According to PBE, MnFe₂Pt₂Co₇ (space group Pmm2, orthorhombic) has a ρ of 11.04 g/cc, a mean nearest-neighbour (NN) spacing of 2.513 Å, a cell parameter a of 3.673 Å, a cell parameter along the b axis of 3.696 Å, a c-axis length of 10.75 Å and a mean distance d_avg of the 12 nearest atoms from the Co site of 2.561 Å. According to SevenNet-l3i5 (machine-learned potential), Cd₂Zn₃Se₂Te₃ (space group Cm, monoclinic) has a shear modulus (VRH average) of 16.76 GPa, a modulus of elasticity (Hill average) of 44.62 GPa, a ν_VRH of 0.331, a polycrystalline longitudinal elastic wave velocity v_l of 3.507 km/s, a transverse wave speed c_T in a polycrystalline solid of 1.762 km/s and a θ_D from elastic constants of 190.2 K. At the PBEsol level, SrRu2As2 (space group I4/mmm) (-3% uniaxial strain along [100], other dimensions held) shows a lowest optical phonon frequency at Γ (imaginary shown as negative) of 110.9 cm⁻¹. At the r²SCAN level, ZrTi₃Si₃Ge (space group Pm, monoclinic) (biaxially strained by -1.2% in the (001) plane) shows a longest Zr–X distance (X = first-shell neighbor) of 2.947 Å and a relative change in the (001) interplanar spacing of 1.069 %. According to SevenNet-l3i5 (machine-learned potential), Sr2ZrRuO6 (space group P4/mmm) has an elastic stiffness c44 of 60.46 GPa. At the PBE+U level, KFeW2O8 (space group P-3m1) shows a largest local magnetic moment (spin contribution) of 4.370 μB. According to mBJ, chalcopyrite zinc silicon diarsenide (space group I4̄2d, tetragonal) (biaxially strained by -1% in the (100) plane) has a m_e* of 0.38 m_e. At the PBE level, Ni₂In₂Bi (space group P3m1, trigonal) shows a density of states within about 0.2 eV of the Fermi energy of 0.552 states/eV per atom. According to PET-MAD-S 1.6 (machine-learned potential), Li₂AgF₃ (space group P3̄m1, trigonal) has a formation energy from the elements of -2.5 eV per atom. At the PBEsol level, Cu₂Zn₃O₅ (space group Imm2, orthorhombic) (remark: doubtful) shows a volume of 12 Å³/atom. According to LDA, ScBN₂ (space group Cm, monoclinic) has a volume of 12 Å³/atom. At the WC level, Zn₂AsI (space group R3m, rhombohedral) (remark: doubtful: the gap is so narrow that the bands may be inverted) shows a m_e* of 0.08 m_e. According to PBEsol, Ti2CoPtSi2 (space group P21/m) has a cell parameter a of 6.186 Å, a cell parameter along the b axis of 3.713 Å, a c-axis length of 7.091 Å, a ρ of 8.280 g/cc, a mean nearest-neighbour (NN) spacing of 2.385 Å and a β (conventional cell) of 90.85 deg. At the vdW-DF-cx level, TaTe₄ (tantalum tetratelluride) (space group P4/mcc, tetragonal) shows a volume of 29 Å³/atom. When TaTe4 (P4cc) is measured, the volume is 28.89 Å³/atom (diffraction). At the PET-OMAD-S (machine-learned potential) level, MgCdAsCl (space group P6̄m2, hexagonal) shows a lowest optical phonon frequency at Γ (imaginary shown as negative) of 50.76 cm⁻¹. According to PBEsol, Mn₂PCl (space group Cm, monoclinic) has a density of states within about 0.4 eV of the Fermi energy of 0.659 states/eV per atom and a largest local magnetic moment (spin contribution) of 3.179 μB.